Simulation summary

With PET-OMat-S (machine-learned potential), we obtain for Cu2MnSn in Ama2 (uniaxial strain ∥ [100]: +1%) (remark: not the ground state) an average volume per atom of 15 Å³/atom. When unstrained Cu2MnSn (Fm-3m) is measured, the volume is 14.72 Å³/atom (diffraction). Calculations on ZnSiN2 (zinc silicon nitride) in R3m ((0001) plane strained biaxially by +1.2%) with DFT (LDA) yield an average volume per atom of 10 Å³/atom. With PET-MAD-S 1.6 (machine-learned potential), we obtain for CaGa2P2 in R-3m an average volume per atom of 21 Å³/atom. Calculations on Ge2SbInTe5 in P3m1 ((0001) plane strained biaxially by -2.4%) with r2SCAN+rVV10 yield an average volume per atom of 29 Å³/atom. Calculations on AlBN2 in Pmmn (P = 4 GPa) with rev-vdW-DF2 yield an average volume per atom of 9 Å³/atom. Calculations on W3MoO12 in P4 (uniaxial strain ∥ [001]: -3%) with SevenNet-l3i5 (machine-learned potential) yield an average volume per atom of 14 Å³/atom. Calculations on beta-gallium mononitride with GFN1-xTB (tight binding) yield an average volume per atom of 13 Å³/atom. In the lab, GaN (P63mc) shows a volume of 11.52 Å³/atom (diffraction). With PET-MAD-S 1.6 (machine-learned potential), we obtain for Ta3MoO6 in R3 (uniaxial strain ∥ [0001]: -0.5%) an average volume per atom of 11 Å³/atom. Calculations on B1 zirconium(IV) carbide with PET-MAD-S 1.6 (machine-learned potential) yield an average volume per atom of 13 Å³/atom. When ZrC (Fm-3m) is measured, the volume is 12.98 Å³/atom (298 K, diffraction). With PW91, we obtain for hcp elemental iron (remark: doubtful) an average volume per atom of 10 Å³/atom. Experimentally, Fe (Im-3m) has a volume of 11.78 Å³/atom (298 K, diffraction). With rVV10, we obtain for Sn3SiC2 in P3m1 (-1.2% biaxial strain in the (0001) plane) an average volume per atom of 19 Å³/atom. Calculations on MgCaZn2O4 in P-42m with DFT-PBE yield an average volume per atom of 14 Å³/atom. With DFT-PBEsol, we obtain for KNbO3 (potassium metaniobate) in P4mm (uniaxial strain ∥ [100]: +2%) an average volume per atom of 13 Å³/atom. In experiments on unstrained KNbO3 (P4mm), the volume is 12.98 Å³/atom (diffraction). Calculations on Ga4TeSe2S in P3m1 (P3m1 order with 25% unlike pairs) with PBEsol+D3(BJ) yield an average volume per atom of 24 Å³/atom. With DFT-PBE, we obtain for ReTe2 in Pa-3 (-0.8% biaxial strain in the (110) plane) an average volume per atom of 23 Å³/atom. With DFT-PBE, we obtain for HoFeCrSi2 in Pbcm an average volume per atom of 15 Å³/atom.